Simulation summary

Compound  Space group  System  Theory  Remark  Result  experimental value
GaRb3H6  Fm-3m  -  GGA-PBEsol  -  calculated energy gap 1.36 eV  -
GaSrN  P4/nmm  under uniaxial strain of -3% in the [100] direction  r²SCAN+D3(BJ)  -  density of states within about 0.2 eV of the Fermi energy 0.169 states/eV per atom; strain energy Es 4.862 meV per atom; uniaxial normal stress (compression negative) -2.879 GPa  -
GaAlN2  Pmmn  +4.5% shear strain between [010] and [001]  TASK  -  calculated energy gap 3.49 eV  -
Ag3PO4  I-42m  -  HSE  -  atomic volume 14.6 A^3/atom  Ag3PO4 (P-43n): volume = 13.68 Å³/atom (diffraction)
ordered Cs0.5Na0.5SnSb  P-3m1  -  r²SCAN  -  ΔHf -0.29 eV atom⁻¹  -
ordered ScAl0.5In1.5Se3  Cm  -  GGA-PBEsol  doubtful: the gap is so narrow that the bands may be crossed or inverted  calculated energy gap 0.08 eV  -
Y3CdN  Pmmm  -  optPBE-vdW  -  atomic volume 22.9 A^3/atom  -
Sc4Ca3O9  R3  -  rigid-ion Morse (force field)  -  single-crystal elastic constant C44 39.90 GPa; Poisson's ratio (Voigt–Reuss–Hill average) 0.325; speed of sound (longitudinal, polycrystalline) 8.030 km/s; isotropic aggregate VS 4.090 km/s; Debye temperature ΘD from the average sound velocity 579.9 K  -
V2Ni  Fmmm  -1% biaxial strain in the (010) plane  r²SCAN  -  maximum first-shell bond length around vanadium 2.820 angstrom; strain perpendicular to the (010) plane 1.156 %  -
CdLiKS2  P3m1  -  LAK  doubtful: it includes the strain energy of another functional's geometry  ΔHf -1.30 eV atom⁻¹  -
Sn2PtS4Se2  P3m1  -  rVV10  -  ΔHf -0.42 eV atom⁻¹  -
CuLa2Si  Amm2  -  r²SCAN+SOC  -  ΔHf -0.50 eV atom⁻¹  -
Ba4SeS2Te  Pmmm  +1.5% uniaxial strain along [001], other dimensions held  r²SCAN0+SOC  -  calculated energy gap 3.36 eV  -
YIn3Sb2S6  Cm  -  HSE  -  ΔHf -0.68 eV atom⁻¹  -
ordered Ga0.25Al0.25In0.5P0.25As0.75  Pmm2  -  AM05  -  atomic volume 24.8 A^3/atom  -
WCuAl2  I4/mmm  -  GGA-PBEsol  without LO-TO splitting  highest phonon wavenumber at q = 0 (without LO–TO splitting) 385 cm⁻¹  -
AgCuHgSnS4  I-4  -  r²SCAN+D3(BJ)  -  ΔHf -0.40 eV atom⁻¹  -
CaO2  Cmcm  using the SrO2 cell parameters  HSE  -  calculated lowest direct bandgap 4.694 eV  -
IrSr2O3  Immm  using the Ba2IrO3 cell parameters  r²SCAN  -  density of states within about 0.2 eV of the Fermi energy 0.265 states/eV per atom  -
MgP3  R-3m  -  HSE  -  density of states within about 0.2 eV of the Fermi energy 0.217 states/eV per atom  -
BiYRa2O6  C2/m  -  HSE  -  calculated energy gap 3.62 eV  -
GaInTe2S  Cm  -  MACE-MPA-0+D3(BJ) (machine-learned potential)  -  B0 28 GPa  -
CoRuHf4  I422  -  r²SCAN  -  ΔHf -0.31 eV atom⁻¹  -
ReNb2ZrS8  P3m1  -1.6% (0001) biaxial strain  HSE06+D3(BJ)  doubtful  DOS spin polarization near EF -30.94 %; strain energy Es 7.664 meV per atom; average in-plane stress (tensile positive) -4.330 GPa  -